DFT results

cesium barium cobalt arsenide (CsBaCo4As4) in Cmmm, no. 65 | r²SCAN | cell volume per atom 20.6 Å³/atom
cesium calcium hydride (Cs3Ca2H6) in I4/mmm, no. 139 | PBE | cell volume per atom 24.8 Å³/atom
ArAs2 in P-3m1, no. 164 | r2SCAN+rVV10 | cell volume per atom 29.9 Å³/atom
calcium bismuth hydride (Ca2BiH) in R-3m, no. 166 | r²SCAN | cell volume per atom 25.6 Å³/atom
Y2Cu6Be9Al2 in R-3m | PBE | cell volume per atom 12.1 Å³/atom
Sm4MgNi2B6 in R-3m | r²SCAN | cell volume per atom 15.2 Å³/atom
LuIr3B in Pm-3m | r²SCAN | cell volume per atom 14.5 Å³/atom
zinc molybdenum sulfide (ZnMo6S8) in P-1, no. 2 | r²SCAN | cell volume per atom 19.2 Å³/atom
O4SeTl in R32, no. 155 | HSE06 | cell volume per atom 17.2 Å³/atom
CCaO3 in Cmcm, no. 63 | r²SCAN | cell volume per atom 12.6 Å³/atom; vs lab value: CCaO3 (R-3c): volume = 12.25 Å³/atom (297 K, diffraction)
lithium lanthanum nickel oxide (LiLa4NiO8) in Cmmm, no. 65 | r2SCAN+U | cell volume per atom 13.0 Å³/atom
RbLaOs2O7 in P4/mmm | r²SCAN | cell volume per atom 14.6 Å³/atom
TiNi6Al in P4/mmm | r²SCAN | cell volume per atom 11.2 Å³/atom
MnOsAs in P-62m | r²SCAN | cell volume per atom 15.0 Å³/atom
magnesium beryllium selenide (MgBeSe2) in I-42d, no. 122 | r²SCAN | cell volume per atom 21.3 Å³/atom
O3Sb2 in Cmc2_1, no. 36, without spin polarization | r2SCAN+rVV10 | cell volume per atom 17.2 Å³/atom; vs lab value: O3Sb2 (Fd-3m): volume = 17.10 Å³/atom (diffraction)
sodium lithium niobium oxide (NaLi4NbO5) in P-1, no. 2 | r²SCAN | cell volume per atom 10.2 Å³/atom
manganese fluoride (MnF3) in P312, no. 149 | r2SCAN+U | cell volume per atom 11.9 Å³/atom; vs lab value: MnF3 (C2/c): volume = 12.55 Å³/atom (diffraction)
europium copper silicide (EuCuSi) in P6_3/mmc, no. 194 | r²SCAN | cell volume per atom 20.9 Å³/atom
RbAgMn3Se4 in Cmm2 | r2SCAN+rVV10 | cell volume per atom 27.9 Å³/atom
lithium strontium scandium fluoride (LiSrScF6) in C2, no. 5 | r²SCAN | cell volume per atom 13.6 Å³/atom
Fe3Co3Si2 in P-4m2 | r²SCAN | cell volume per atom 10.8 Å³/atom
Ca-Ni-Ir compound CaNiIr4 in P-6m2, no. 187 | r²SCAN | cell volume per atom 16.6 Å³/atom
BNaS4Si in I-4, no. 82 | r²SCAN | cell volume per atom 19.3 Å³/atom